DFT results

GeSiO$_{4}$ [No. 5], +2.4% biaxial strain parallel to (001); PBEsol; longest distance from Ge to its first shell of neighbours 1.745 Å; strain normal to the (001) plane -0.470 %
AlTi$_{2}$N MAX phase, -0.8% biaxial strain parallel to (0001); PBE; lattice constant a 2.971 Å; lattice constant c 13.71 Å; density 4.335 g/cm³; mean distance to the nearest neighbour 2.266 Å; shortest distance from N to its first shell of neighbours 2.077 Å; longest distance from N to its first shell of neighbours 2.077 Å; vs measured: unstrained AlTi2N (P63/mmc): a = 2.999, c = 13.65 Å; unstrained AlTi2N (hexagonal H phase, P63/mmc): density = 4.3 g/cm³ (calculated from lattice parameters)